VCoGe2 (space group P4/nmm) by HSE06 => volume per atom 13 Å3/atom
Hf2O3 (space group C2/m) by SevenNet-0 (machine-learned potential) => volume per atom 13 Å3/atom
tetragonal CaZn₂As₂ (calcium zinc arsenide) (space group P4/nmm, no. 129) by SevenNet-0 (machine-learned potential) => volume per atom 21 Å3/atom [experimental value: CaZn2As2 (P-3m1): volume = 21.03 Å³/atom (diffraction)]
rhombohedral MgHg₄S₂Se₃ (space group R3m, no. 160), -2.25% biaxial strain in the (0001) plane by r2SCAN => volume per atom 27 Å3/atom
monoclinic NbW₂S₅Te (space group Cm, no. 8), -0.5% biaxial strain in the (010) plane by r2SCAN+D3(BJ) => volume per atom 20 Å3/atom
LiScNiSi (space group F-43m) by SCAN => volume per atom 13 Å3/atom
Sn3P4 (space group P-43m), +1.6% biaxial strain in the (111) plane by PET-OMAD-S+D3(BJ) (machine-learned potential) => volume per atom 24 Å3/atom
tetragonal Al₂B₃N₃P₂ (space group I4̄m2, no. 119) by rSCAN => volume per atom 10 Å3/atom
cubic intermetallic Fe₆PtNi (space group Fm3̄m, no. 225), +1.5% biaxial strain in the (110) plane by PBEsol => volume per atom 12 Å3/atom
tetragonal Ba₃CaAg₄Se₂Te₂F₄ (space group I4mm, no. 107), +0.8% biaxial strain in the (001) plane by PBEsol => volume per atom 22 Å3/atom
orthorhombic intermetallic Ni₆Cu₂Zn (space group Fmmm, no. 69) by r2SCAN+rVV10 => volume per atom 11 Å3/atom
rhombohedral ZnAlSbSe (space group R3m, no. 160) by r2SCAN => volume per atom 26 Å3/atom
orthorhombic GeSi₇C₂ (space group Imm2, no. 44) by HSE12s => volume per atom 16 Å3/atom
hexagonal intermetallic Ir₉Pt (space group P6̄m2, no. 187) by GFN1-xTB (tight binding) => volume per atom 16 Å3/atom
monoclinic C₆H₆IN (space group P2₁/m, no. 11) by r2SCAN+D3(BJ) => volume per atom 12 Å3/atom
tetragonal LaAuSe (lanthanum gold selenide) (space group P4/nmm, no. 129) by r2SCAN => volume per atom 29 Å3/atom
monoclinic intermetallic HfAu₄Cd (space group C2/m, no. 12) by HSE06 => volume per atom 19 Å3/atom
monoclinic intermetallic Ir₄Rh₂NiAl₇ (space group C2/m, no. 12) by PBEsol => volume per atom 13 Å3/atom
monoclinic RbNaZnS₂ (rubidium sodium zinc sulfide) (space group C2/c, no. 15) by r2SCAN => volume per atom 25 Å3/atom
hexagonal Nb₃Hf₃GeSi₂ (space group P6̄2m, no. 189) by PBEsol => volume per atom 18 Å3/atom
Rb4O8ICl3 (space group Imm2), -1% uniaxial strain along [010] by PET-OMAD-S (machine-learned potential) => volume per atom 20 Å3/atom
tetragonal intermetallic V₂CrCu (space group P4/mmm, no. 123) by HISS => volume per atom 12 Å3/atom
tetragonal intermetallic Mg₃NbIr₄ (space group P4/mmm, no. 123) by PBEsol => volume per atom 15 Å3/atom
monoclinic Pd₆PbSb (palladium lead antimonide) (space group Cm, no. 8) by r2SCAN => volume per atom 17 Å3/atom